Computed values

crystal, symmetry, case, functional, remark, volume [Å³/atom], experiment
Ag4CuAl5, P-6m2, -, EAM (force field), doubtful: it relaxed to a cell whose proportions differ from the given one's by over 8%, 16, -
WMoO6, Pmm2, +1% biaxial strain in the (010) plane, PBEsol, -, 14, -
MnO, R-3m, -3% biaxial strain in the (0001) plane, PET-OMat-S (machine-learned potential), -, 11, unstrained MnO (Fm-3m): volume = 10.99 Å³/atom (diffraction)
Cu2O2Sr, "I4_1/amd, no. 141", (001) in-plane biaxial strain of +1%, rigid-ion Morse (force field), doubtful: it relaxed to a cell whose proportions differ from the given one's by over 8%, 14, -
Au4GeP4Pb, "Amm2, no. 38", (010) in-plane biaxial strain of +2.25%, PET-OMat-S (machine-learned potential), -, 22, -
In2LiRu, "Fm-3m, no. 225", (110) in-plane biaxial strain of +3%, PBE, -, 18, unstrained In2LiRu (Fm-3m): volume = 16.69 Å³/atom (diffraction)
TaVGe2Si2, Cm, -, PET-OMAD-S (machine-learned potential), -, 14, -
Si2VZr, "Pmn2_1, no. 31", -, LDA, -, 15, -
beta-gallium(II) sulfide, -, (0001) in-plane biaxial strain of +3%, PBEsol+D3(BJ), -, 21, unstrained GaS (P63/mmc): volume = 21.57 Å³/atom (diffraction)
ZrSiO4, P21, -, r2SCAN, -, 10, ZrSiO4 (I41/amd): volume = 10.90 Å³/atom (diffraction)
ordered PdSe0.75S1.25, "R3, no. 146", (0001) in-plane biaxial strain of -1.6%, PET-OMAD-S (machine-learned potential), -, 18, -
RbAg7Co2O6, C2/m, -, PBE+U, -, 16, -
SrScCuS3, Cmcm, -, PBEsol, -, 19, -
O4TiW, "Cmmm, no. 65", +0.75% axial strain in the [001] direction, PBE, -, 11, -
Mg2STe, P3m1, -2% biaxial strain in the (11-20) plane, PBE, -, 28, -
CoCuGe2Mn2, "P-6m2, no. 187", -0.8% axial strain in the [1-100] direction, PBE, -, 13, -
ordered SrHf0.5Ti0.5O3, "I4/m, no. 87", +1% axial strain in the [110] direction, MACE-MPA-0 (machine-learned potential), -, 13, -
As2MgSn, "R3m, no. 160", -3% axial strain in the [0001] direction, MACE-MPA-0 (machine-learned potential), -, 28, -
N3NbTi2, "I4/mmm, no. 139", (001) in-plane biaxial strain of +2.25%, LDA, -, 10, -
ordered Mg0.5Zn0.5O, "R3m, no. 160", (0001) in-plane biaxial strain of -1.2%, RPBE, -, 12, -
cubic barium titanium oxide, "Pm-3m, no. 221", (111) in-plane biaxial strain of -1%, rigid-ion Morse (force field), -, 13, unstrained BaTiO3 (Pm-3m): volume = 12.89 Å³/atom (diffraction)
MgSe6Sn5, "P4mm, no. 99", -, r²SCAN+rVV10, -, 28, -
simple cubic tin, -, at p = 0.5 GPa, PBE, -, 29, "Sn (I41/amd) at ambient pressure: volume = 27.06 Å³/atom (298 K, diffraction)"
CdSSnTe, "Amm2, no. 38", -, LDA, -, 25, -
fluorite cadmium(II) fluoride, "Fm-3m, no. 225", -4.5% axial strain in the [110] direction, vdW-DF-C09, -, 13, unstrained CdF2 (Fm-3m): volume = 13.03 Å³/atom (diffraction)
InO6Sc3, "Pm, no. 6", at p = 8 GPa, PET-OMAD-S+D3(BJ) (machine-learned potential), -, 12, -
NbW, Cmmm, at 3 GPa, SCAN, -, 16, -
ordered CdS0.25Se0.25Te0.5, "Cm, no. 8", -, PBEsol, -, 30, -
LaPd3Se4, "Pm-3n, no. 223", -, PET-MAD-S 1.6 (machine-learned potential), -, 22, -
MoNb3W4, "Cmm2, no. 35", (001) in-plane biaxial strain of -1%, PBE, -, 17, -
ordered In0.5Al0.5P, "F-43m, no. 216", -, PBE, -, 24, -
Al3AsP2, "P3m1, no. 156", (10-10) in-plane biaxial strain of +2.25%, PET-MAD-S 1.6 (machine-learned potential), -, 22, -